We ran PBEsol on TaCuO3 (R-3c, rhombohedral) and found that its average volume per atom is 11.0 Å3/atom. When ordered Sn0.25Ge0.75S0.25Se0.75 (Pmm2, orthorhombic) is calculated with PBEsol, the average volume per atom is 22.3 Å3/atom. When TaBaO3 (Pm-3m, cubic) is calculated with SevenNet-l3i5 (machine-learned potential), the average volume per atom is 14.1 Å3/atom. When PbGe9 (C2, monoclinic) is calculated with PET-OMAD-S (machine-learned potential), the average volume per atom is 19.7 Å3/atom. We ran AM05 on Ni2AlAs (Pmc21) and found that its average volume per atom is 13.0 Å3/atom. We ran PET-OMat-S (machine-learned potential) on NaNbO3 (Amm2) (-1% uniaxial strain along [010]) and found that its average volume per atom is 13.0 Å3/atom. Experimentally, unstrained NaNbO3 (Pbcm) has a volume of 11.92 Å³/atom (diffraction). When ordered Sn0.25Si0.75O2 (P2/m, monoclinic) is calculated with PBEsol, the average volume per atom is 8.9 Å3/atom. We ran PBEsol on In4Au (C2/m, monoclinic) (+2% equibiaxial strain in (100)) and found that its average volume per atom is 24.1 Å3/atom. We ran PBE on ordered Cd0.6Hg0.4Te (R3m, rhombohedral) (pressurized to 1.5 GPa) and found that its average volume per atom is 35.1 Å3/atom. We ran PET-OMat-S (machine-learned potential) on V2PbBaSe6 (P-6m2, hexagonal) (pressurized to 2 GPa) and found that its average volume per atom is 23.8 Å3/atom. We ran PBE on IrNiSi2 (Pmn21) and found that its average volume per atom is 13.5 Å3/atom. We ran PBEsol+D3 on GaSbSe2Te (R3m, rhombohedral) and found that its average volume per atom is 24.7 Å3/atom.